Task: estimate the r2SCAN meta-GGA result for SrHfV2O8 (C2/m, No. 12) (uniaxial strain ε = -0.75% along [001]).
Answer: computed minimum vertical band gap 3.565 eV

Task: estimate the r2SCAN+D3(BJ) result for Hf2SnPtSe8 (P2/m, No. 10) (uniaxial strain ε = -1.2% along [100]) (remark: without LO-TO splitting).
Answer: highest optical phonon frequency at Γ 249 cm-1

Q: What does r2SCANh give for B2Al4P5As (P3m1, No. 156) ((0001)-plane biaxial strain: +0.75%)?
A: The computed E_gap is 1.51 eV.

Q: What does HSE06 hybrid DFT give for YNi2Si2 (I4/mmm) (+1% biaxial strain in the (110) plane)?
A: The minimum optical phonon frequency ω_min at the Γ point (imaginary modes negative) is 128.0 cm-1.

Task: estimate the MACE-MPA-0 (machine-learned potential) result for SrInAlGe2 (P3m1, No. 156).
Answer: elastic stiffness c44 17.84 GPa, isotropic Poisson ratio (VRH) 0.299, polycrystalline longitudinal elastic wave velocity v_l 3.812 km s⁻¹, polycrystalline transverse sound velocity 2.040 km s⁻¹ and Debye temperature from elastic wave velocities 230.5 K

Task: estimate the r2SCAN meta-GGA result for ZB gallium(III) arsenide ((110)-plane biaxial strain: +1%).
Answer: average volume per atom 23.1 Å^3/atom
As measured, unstrained GaAs (F-43m) has a volume of 22.59 Å³/atom (diffraction).

Q: What does mBJ give for LaSc3O6 (R-3, No. 148)?
A: The computed minimum vertical band gap is 5.110 eV.

Q: What does HSE06 hybrid DFT give for ordered Mg0.5Hg0.5S (Pmmn, No. 59) (remark: doubtful)?
A: The computed minimum vertical band gap is 1.071 eV.

Task: estimate the rMGGAC result for ordered Ga0.8Al0.2P0.6As0.4 (R3m, No. 160).
Answer: hole eff. mass (directional harmonic avg.) 0.265 m₀

Q: What does DFT (PBEsol) give for PbCdSSe (C2/m, No. 12)?
A: The hole eff. mass (directional harmonic avg.) is 0.468 m₀, the VRH shear modulus G is 25.37 GPa, the E_VRH is 67.18 GPa, the isotropic Poisson ratio (VRH) is 0.324 and the polycrystalline longitudinal elastic wave velocity v_l is 3.607 km s⁻¹.

Task: estimate the DFT (PBEsol) result for ordered Cd0.8Mg0.2Te (R-3m, No. 166).
Answer: bulk modulus B_0 55 GPa

Task: estimate the r2SCAN+D3(BJ)-ATM result for ordered CdS0.25Se0.25Te0.5 (Cm, No. 8).
Answer: average volume per atom 30.6 Å^3/atom